Simulation summary

Task: estimate the HSE06+D3(BJ) result for SnTe8Ti2Zr (space group #12) (remark: doubtful: the cell and its end members may not have kept one structure).
Answer: enthalpy of mixing ΔH_mix from the P2/m end members ZrTiTe4 and SnTiTe4 28.08 meV per atom

Task: estimate the PBEsol result for Be5Hf (space group #191).
Answer: elastic constant C33 286.5 GPa, elastic constant C44 167.7 GPa, ν_VRH 0.152, aggregate compressional wave velocity VP 6.941 km s⁻¹, speed of sound (shear waves, polycrystal) 4.447 km s⁻¹ and ΘD (elastic) 675.2 K

Task: estimate the PBEsol result for C4Si2TiV (space group #6).
Answer: aggregate compressional wave velocity VP 8.957 km s⁻¹, speed of sound (shear waves, polycrystal) 4.487 km s⁻¹ and ΘD (elastic) 670.4 K

Task: estimate the r²SCAN result for Mg2SnZn2O5 (space group R3m).
Answer: ρ_calc 4.899 g cm⁻³, mean nearest-neighbour distance 1.999 Å, unit cell dimension a 3.237 Å, lattice parameter c 42.37 Å and avg. NN distance at the Sn site (4 neighbors) 2.301 Å

Q: What does vdW-DF-cx give for HfPtRh (space group #194)?
A: The volume is 16.0 Å3/atom.

Task: estimate the mBEEF result for Nb4VC2N3 (space group P-6m2).
Answer: volume 10.5 Å3/atom

In the lab, unstrained MnPd (CuAuI type, P4/mmm) shows an ordered moment of 4.4 μB (for Mn, 298 K, neutron diffraction).
Q: What does PBEsol give for L10 MnPd (space group P4/mmm) (+3% uniaxial strain along [001], other dimensions held)?
A: The DOS within ~0.4 eV of EF is 0.570 states/eV per atom, the maximum zone-centre vibrational frequency of the computational cell is 203.4 cm^-1, the largest local spin magnetic moment μ_spin is 3.769 Bohr magnetons, the elastic strain energy is 8.935 meV per atom and the axial stress under uniaxial loading (tensile positive) is 6.551 GPa.

Task: estimate the r²SCAN result for Al2SrTe4 (space group #97).
Answer: ρ_calc 4.563 g cm⁻³, mean nearest-neighbour distance 2.763 Å, unit cell dimension a 8.406 Å, lattice parameter c 6.716 Å and avg. NN distance at the Sr site (8 neighbors) 3.541 Å

Q: What does PBEsol give for Be2CdSe3 (space group #9)?
A: The volume is 20.0 Å3/atom.

Q: What does PBEsol give for AsSSc2 (space group #194)?
A: The ρ(300 K) is 22.7 uOhm cm.

Q: What does PET-MAD-S 1.6 (machine-learned potential) give for Ba2Zn4AlGaGe2 (space group Amm2) (on the lattice of Ba2Zn4AlGaSn2) (remark: without LO-TO splitting)?
A: The highest optical phonon frequency at Γ is 224 cm^-1.

Task: estimate the PBEsol result for ordered In0.8Al0.2P (space group #119).
Answer: speed of sound (shear waves, polycrystal) 2.802 km s⁻¹ and ΘD (elastic) 321.3 K

Task: estimate the r²SCAN result for BrClI2Rb2 (space group #8) (1/1 superlattice) (remark: doubtful).
Answer: hole effective mass mh* harmonically averaged over directions 2.354 m_0

Experiment gives YVO4 (I41/amd) a C44 of 48.2 GPa (zircon, 300 K, ultrasonic). Experiment gives YVO4 (I41/amd) a Poisson's ratio of 0.33 (single crystal, Nd-doped).
Q: What does PBEsol give for YVO4 (yttrium vanadate) (space group #141)?
A: The elastic constant C44 is 45.88 GPa, the maximum zone-centre vibrational frequency of the computational cell is 899.5 cm^-1, the ν_VRH is 0.337, the aggregate compressional wave velocity VP is 6.926 km s⁻¹, the speed of sound (shear waves, polycrystal) is 3.438 km s⁻¹ and the ΘD (elastic) is 486.7 K.

Task: estimate the PBEsol result for Cu2MnGeS2Te2 (space group Fmm2) (remark: without LO-TO splitting).
Answer: highest optical phonon frequency at Γ 310 cm^-1

Q: What does HSE12s give for AuCu2Pd5 (space group #139)?
A: The DOS within ~0.2 eV of EF is 0.555 states/eV per atom.

When TiO2 (Pnma) is measured, the volume is 11.43 Å³/atom (diffraction).
Q: What does SCAN+rVV10 give for ramsdellite TiO2 (space group Pnma)?
A: The volume is 11.2 Å3/atom.

Task: estimate the PBEsol result for La2N4W (space group #70).
Answer: volume 16.6 Å3/atom

Experiment gives MgWO4 (P2/c) an optical gap of 4.17 eV (at an unstated temperature, by ultraviolet–visible spectroscopy, on a sample made by solid-state reaction).
Q: What does HSE06 give for MgWO4 (magnesium tungsten oxide) (space group #88)?
A: The calculated energy band gap is 4.07 eV.

Q: What does HISS+SOC give for BaSeO4 (barium selenate) (space group #141)?
A: The calculated minimum direct energy gap is 7.025 eV.

Q: What does HSE06 give for AuNCO (space group R-3) (at 4 GPa)?
A: The calculated energy band gap is 2.87 eV.

Task: estimate the HSE06 result for Ta2WCo (space group Fm-3m).
Answer: DOS within ~0.2 eV of EF 0.442 states/eV per atom, spin polarization near the Fermi level 47.46 %, Hill-averaged shear modulus GH 108.8 GPa, aggregate Young's modulus Y (VRH) 280.8 GPa, elastic constant C11 365.1 GPa and elastic constant C12 151.7 GPa

Task: estimate the HSE06 result for CuNbO3 (space group #12) (biaxial ε∥ = -1%, (001) plane) (remark: without LO-TO splitting).
Answer: highest optical phonon frequency at Γ 925 cm^-1

In the lab, Cu3Si (phase not stated) shows a formation enthalpy of -13.6 kJ/mol.
Q: What does HSE06 give for Cu3Si (tricopper silicide) (space group #194)?
A: The ΔEf is -0.05 eV atom⁻¹.

Task: estimate the r²SCAN result for Al3MnRh2 (space group #123) (biaxial ε∥ = +0.75%, (001) plane) (remark: without LO-TO splitting).
Answer: highest optical phonon frequency at Γ 395 cm^-1

Task: estimate the TPSS result for Mo2NiTi3 (space group #123).
Answer: volume 14.8 Å3/atom

Task: estimate the r²SCAN result for Pb5SnTe6 (space group #162).
Answer: volume 35.1 Å3/atom

Q: What does PBEsol+DMFT give for ScCo4Zn (space group F-43m) (+1.5% uniaxial strain along [111])?
A: The highest long-lived on-site d-electron moment in the paramagnetic (PM) phase is 0.570 Bohr magnetons, the maximum instantaneous local moment of a d shell is 1.514 Bohr magnetons and the quasiparticle mass enhancement is 1.979.

Q: What does HSE06+BSE give for Mg2S3O (space group P21)?
A: The binding energy of the lowest Q = 0 exciton is 0.595 eV.

Task: estimate the PBEsol result for ordered Sn0.4Ge0.2Si0.4 (space group #166) (biaxial ε∥ = +0.8%, (0001) plane).
Answer: lowest optical phonon frequency at Γ (imaginary shown as negative) 29.92 cm^-1

Task: estimate the MACE-MPA-0 (machine-learned potential) result for Bi2ScTi2Zr (space group #107).
Answer: elastic constant C44 33.38 GPa, ν_VRH 0.319, aggregate compressional wave velocity VP 4.074 km s⁻¹, speed of sound (shear waves, polycrystal) 2.099 km s⁻¹ and ΘD (elastic) 249.6 K

Task: estimate the optPBE-vdW result for Ca2InO6Sb (space group #12) ((100)-plane biaxial strain: +1.6%, cell clamped out of plane).
Answer: elastic strain energy 6.466 meV per atom and average in-plane normal stress (+ tensile, − compressive) 5.058 GPa